DFT results

In experiments on K2MoCl6 (Fm-3m), a = 9.85 Å (powder). Calculations on potassium molybdenum chloride (K2MoCl6) (space group Fm-3m) with PBEsol yield a density of 2.794 g/cm³, a mean distance to the nearest neighbour of 2.603 Å, a lattice constant a of 9.725 Å and a mean distance from the Mo site to its 6 nearest neighbours of 2.365 Å.